HSE run on Th3P4-type Th3As4 finished: calculated lowest direct bandgap = 0.74 eV, calculated band gap including spin-orbit coupling = 0.45 eV; vs measured: band gap 0.43 eV (experimental value quoted from the Gmelin handbook)
r²SCAN run on cubic AcTiO3 [No. 221] finished: cell volume per atom = 12.8 Å^3/atom